With PBE+U, we obtain for spinel CoCr2O4 an electronic part of the relative permittivity (εel) of 5.73. In experiments on W (Im-3m), the Debye temperature is 400 K (low-temperature value). Calculations on W with HSEsol yield a Debye temp. of 409 K. When CrF2 (P21/c) is measured, the volume is 12.96 Å³/atom (diffraction). Calculations on CrF2 [#14] with r2SCAN0 yield a cell volume per atom of 12.8 Å3/atom. When TlBr (Pm-3m) is measured, the Debye temperature is 114.5 K (CsCl type, single crystal, 300 K, from elastic constants, Hill average of single-crystal constants, ultrasonic pulse). With HSEsol, we obtain for B2 TlBr a Debye temp. of 126 K. Calculations on layered LiCoO2 with r2SCAN+D3 yield a maximum phonon frequency at Γ with the non-analytical term correction of 695 cm⁻¹. In the lab, PbVO2(SeO3)F (Pbca) shows a volume of 14.46 Å³/atom (293 K, diffraction). With SCAN, we obtain for PbVO2(SeO3)F [#61] a cell volume per atom of 14.3 Å3/atom. With r2SCAN-L, we obtain for C15 HfMo2 a magnetic moment of 0.00 μB per atom. Calculations on alpha-VIr [Cmmm] with vdW-DF-cx yield a magnetic moment of 0.00 μB per atom. Calculations on PdCrO2 [#166] with r2SCAN+U yield a cell volume per atom of 11.2 Å3/atom. Measurements on NaF (Fm-3m) find a formation enthalpy of -576.5 kJ/mol (rocksalt, 298 K). Calculations on rock-salt NaF [Fm-3m] with HSE06 yield an enthalpy of formation of -2.81 eV per atom. Experiment gives Mg (P63/mmc) a bulk modulus of 32.5 GPa (hcp, powder, 300 K, in situ X-ray diffraction under pressure). With PET-OMat, Reuss's bound at 300 K, on a structure that the potential relaxed and DFT didn't, we obtain for hcp Mg [#194] an incompressibility of 27 GPa. With r2SCAN0, we obtain for LiBa4Ga5Se12 [#114] an enthalpy of formation of -1.54 eV per atom. When NiTiO3 (R-3) is measured, the highest zone-centre phonon is 705 cm⁻¹ (powder, Raman spectroscopy). With rev-vdW-DF2, we obtain for ilmenite NiTiO3 [R-3] (remark: without LO-TO splitting) a highest phonon wavenumber at q = 0 (without LO–TO splitting) of 654 cm⁻¹. With r2SCAN, we obtain for rock salt SmTe [#225] (4f electrons not frozen in the core) a cell volume per atom of 34.8 Å3/atom. When TeO2 (P41212) is measured, the volume is 14.70 Å³/atom (diffraction). Calculations on α-TeO2 with PBEsol yield a cell volume per atom of 14.5 Å3/atom. Experiment gives AgBr (Fm-3m) a bulk modulus of 40.5 GPa (300 K). Calculations on rock salt AgBr [#225] with r2SCAN yield an incompressibility of 45 GPa. With r2SCAN+D3, we obtain for CrAs [#62] an incompressibility of 108 GPa. Measurements on BiCu3S3 (P212121) find a volume of 19.26 Å³/atom (diffraction). With BEEF-vdW, we obtain for BiCu3S3 [P212121] a cell volume per atom of 20.5 Å3/atom. In experiments on ZnSnSb2 (I-42d), the band gap is 0.4 eV. With PBE0, we obtain for ZnSnSb2 [#122] a calculated min. direct gap of 1.04 eV. When ZrSi2 (Cmcm) is measured, the Young's modulus is 234.8 GPa (orthorhombic) and the Poisson's ratio is 0.22. With LAK, we obtain for ZrSi2 [#63] a shear modulus (isotropic average) of 99.7 GPa, an isotropic modulus of elasticity E of 238 GPa, an isotropic Poisson's ratio of 0.192, a C11 of 245 GPa, a C12 of 77.3 GPa and a C13 of 84.1 GPa. As measured, CsNO3 (P31) has a volume of 17.70 Å³/atom (diffraction). With revPBE+D3, we obtain for CsNO3 [P31] a cell volume per atom of 19.3 Å3/atom. When LaOBr (P4/nmm) is measured, the volume is 21.31 Å³/atom (diffraction). Calculations on LaOBr [#129] with BLYP (remark: it relaxed far from the starting structure) yield a cell volume per atom of 38.1 Å3/atom. In experiments on ZrGeO4 (I41/a), a = 4.866, c = 10.55 Å (diffraction). With vdW-DF-cx, we obtain for ZrGeO4 [I41/a] a unit cell dimension a of 4.875 Å and a lattice parameter c of 10.561 Å. Experimentally, ZnAs2 (P21/c) has a volume of 23.29 Å³/atom (diffraction). Calculations on ZnAs2 [#14] with LAK yield a cell volume per atom of 24.6 Å3/atom. With revTPSS, we obtain for Tl2Ba2CaCu2O8 [I4/mmm] a magnetic moment of 0.00 μB per atom. With r2SCANh, we obtain for BaGa2Ge2O8 [#14] an electronic part of the relative permittivity (εel) of 2.77. Measurements on CaSnSiO5 (C2/c) find a refractive index of 1.784 (malayaite, at 589 nm, single value given for biaxial mineral). With r2SCAN, we obtain for CaSnSiO5 [C2/c] (remark: of the electrons alone, at long wavelengths) a refractive index of 1.79 and a birefringence magnitude of 0.0477. Measurements on YbS (Fm-3m) find a zone-centre LO phonon of 276 cm⁻¹ (77 K, IR). Calculations on rock salt YbS with r2SCAN (remark: the same as without the splitting, since it is a metal in r²SCAN) yield a maximum phonon frequency at Γ with the non-analytical term correction of 226 cm⁻¹. Calculations on Sr2CuO2Br2 [I4/mmm] with revPBE+D3 yield an enthalpy of formation of -1.95 eV per atom. In experiments on GeP (C2/m), the formation enthalpy is -21 kJ/mol (298.15 K). Calculations on monoclinic GeP [#12] with optB86b-vdW yield an enthalpy of formation of -0.02 eV per atom. Measurements on V4O7 (P-1) find a formation enthalpy of -635 kcal/mol, or -2.5 eV/atom (298 K). Calculations on V4O7 [P-1] with optB88-vdW yield an enthalpy of formation of -2.62 eV per atom. With PBE+D3, we obtain for MgCr2O4 [#227] (remark: in its own antiferromagnetic order) a magnetic moment of 0.00 μB per atom.